{"compound": "Mo2CoPt5", "space_group": "#38", "method": "r2SCAN", "average volume per atom [A^3/atom]": 14.8}
{"compound": "ZrSn2Te6", "space_group": "#12", "method": "r²SCAN+D3(BJ)", "remark": "doubtful: it relaxed to a cell whose proportions differ from the given one's by over 8%", "average volume per atom [A^3/atom]": 32.3}
{"compound": "wakefieldite (yttrium orthovanadate)", "method": "r²SCAN-L", "average volume per atom [A^3/atom]": 13.3, "lab value": "volume 13.28 Å³/atom (diffraction)"}
{"compound": "ordered PbS0.4Se0.4Te0.2", "space_group": "#160", "system": "uniaxial [0001] strain of -1%", "method": "HSE06", "average volume per atom [A^3/atom]": 29.1}
{"compound": "AgAuCuSbSe4", "space_group": "#82", "method": "PBEsol", "average volume per atom [A^3/atom]": 25.0}
{"compound": "CaLa2InO", "space_group": "#123", "method": "SG4", "average volume per atom [A^3/atom]": 24.4}
{"compound": "ordered AgGaS1.5Se0.5", "space_group": "#160", "method": "rVV10", "average volume per atom [A^3/atom]": 24.6}
{"compound": "BaLuPd2P2", "space_group": "P-3m1", "method": "r2SCAN", "average volume per atom [A^3/atom]": 21.0}